α-quartz SiO2 (space group P3121), +1.2% biaxial strain in the (0001) plane | PBEsol (remark: without LO-TO splitting) | maximum zone-center phonon frequency (no LO-TO splitting) 1144 cm-1 [lab value: unstrained SiO2 (P3221): highest zone-centre phonon = 1157 cm⁻¹ (1.5 K, infrared reflectivity fit)]
4H-silver | PBEsol | Debye temperature from elastic constants 239.6 K [lab value: Ag (Fm-3m): Debye temperature = 220 K (approximate, rounded value)]
rock salt rubidium fluoride (space group Fm-3m) | HSE06@PBE | calculated bandgap 7.79 eV [lab value: band gap = 10.0 eV (cubic NaCl)]
β-HGaO₂ | PBEsol | B0 161 GPa
GaCr₃ (space group Pm-3n) | PBEsol | N(E) within ~0.2 eV of EF 0.678 states/eV per atom | Voigt–Reuss–Hill shear modulus 130.9 GPa | E_VRH 332.5 GPa | elastic modulus C11 452.4 GPa | elastic modulus C12 134.9 GPa | elastic modulus C44 115.1 GPa
Mo₂WRu (space group Fm-3m) | PBE | lowest q = 0 optical phonon frequency ν_opt (minus sign if imaginary) -51.06 cm-1
magnesium telluride (MgTe) (space group Fm-3m) | PET-OMAD-S (machine-learned potential) | cell volume per atom 25.7 Å3/atom [lab value: MgTe (P63mc): volume = 32.42 Å³/atom (diffraction)]
Al₃AsSb₂ (space group P3m1), uniaxial strain ∥ [0001]: -3% | GW (G0W0@LDA) | calculated bandgap 0.62 eV
T2-Al₂MgC₂ | mBJ | average electron effective mass 0.41 m_e
zinc oxide (ZnO) (space group F-43m), biaxially strained by +1.2% in the (001) plane | PBE (remark: without LO-TO splitting) | maximum zone-center phonon frequency (no LO-TO splitting) 365 cm-1 [lab value: unstrained ZnO (P63mc): highest zone-centre phonon = 551.7 cm⁻¹ (single crystal, 10 K, inelastic neutron scattering)]
Ga2AlAs3 (space group I-4m2), +2.25% uniaxial strain along [100] | revPBE+D3(BJ) | average electron effective mass 0.05 m_e
3C-silicon carbide (space group F-43m), [001]–[110] shear strain: +1.8% | PBE+D2 | hole eff. mass (directional harmonic avg.) 0.518 m_e | energy relative to the unstrained structure 2.578 meV per atom | shear component of the stress tensor 4.449 GPa [lab value: unstrained SiC (3C, F-43m): hole mass = 0.45 m_e]